DFT results

Within PET-OMAD-S (machine-learned potential), CsLiS (space group R-3m) is found to have a Voigt–Reuss–Hill shear modulus of 14.48 GPa, a modulus of elasticity (Hill average) of 33.58 GPa, a C11 of 23.24 GPa, a C12 of 7.09 GPa, a C13 of 11.58 GPa and a C33 of 54.93 GPa.

Sn3PtS6Se2 (space group P3m1) (+2.4% uniaxial strain along [11-20], other dimensions held) was studied in LDA, where its computed VBM–CBM gap equals 0.0 eV.

V8Pt (space group I4/mmm) was studied in vdW-DF-C09, where its computed VBM–CBM gap equals 0.0 eV.

In2AuAg (space group Fm-3m) was studied in HSE (remark: doubtful), where its mean Fermi velocity ⟨vF⟩ equals 13.65 10⁵ m/s.

Within HSE, Zr5Ag (space group P4/mmm) is found to have a computed VBM–CBM gap of 0.0 eV.

PbS2 (space group Pnnm) was studied in PET-OMat-S (machine-learned potential), where its E_form equals -0.3 eV/atom.

Within SevenNet-0 (machine-learned potential), K3NaTe2 (space group P-4m2) is found to have an average volume per atom of 43 Å³ per atom.

In the lab, K3AgO2 (P212121) shows a density of 3.45 g/cm³ (single crystal). K3AgO2 (space group Ibam) was studied in r²SCAN, where its D_calc equals 3.497 g/cm3, its mean nearest-neighbour distance equals 2.375 Å, its a-axis lattice constant equals 6.033 Å, its cell length b equals 11.89 Å, its unit-cell parameter c equals 6.808 Å and its mean distance d_avg of the 4 nearest atoms from the K site equals 2.726 Å.

TiMnAu4 (space group Cmmm) was studied in GGA-PBEsol (remark: doubtful: it relaxed to a cell whose proportions differ from the given one's by over 8%), where its magnetic moment per atom equals 0.7 μB per atom.

Within rVV10, Ag2Ga2STe3 (space group P3m1) (on the lattice of In2Ga2STe3) is found to have a lowest Γ-point phonon frequency excluding acoustic modes (imaginary reported as negative) of -36.58 cm⁻¹.

Within PET-OMat-S (machine-learned potential), Zr2Pt2AlSb (space group I-42d) is found to have a bulk modulus B0 of 138 GPa.

Within vdW-DF-cx, HRhS2 (space group Pmn2_1) is found to have an E_form of -0.4 eV/atom.

Within r²SCAN, Ti3Ta3Al2C4 (space group P-3m1) is found to have a ρab (phonon-limited, 300 K) of 33.15 μΩ·cm, a ρc (phonon-limited, 300 K) of 148.8 μΩ·cm, an electron-phonon coupling strength λ of 0.428 and a 300 K electron mean free path of 8.259 nm.

Within OFR2, B1 InAs (-4.5% uniaxial strain along [110], other dimensions held) is found to have a mean density of states in a window of roughly ±0.2 eV centred on EF of 0.521 states/eV per atom, a mean Fermi velocity ⟨vF⟩ of 8.026 10⁵ m/s and an axial stress under uniaxial loading (tensile positive) of -6.529 GPa.

GeSb2S2Te2 (space group R3m) was studied in rVV10 (remark: without LO-TO splitting), where its highest-frequency Γ mode without LO–TO splitting equals 232 cm⁻¹.

Experiment gives unstrained RbAgZnS2 (alloy, I4/mmm) a band gap of 2.05 eV (UV-vis diffuse reflectance). Within DD-r2SCANH+SOC, RbAgZnS2 (space group C2/c) (on the lattice of RbNaZnS2) is found to have a computed lowest direct band-gap energy E_dir of 2.670 eV.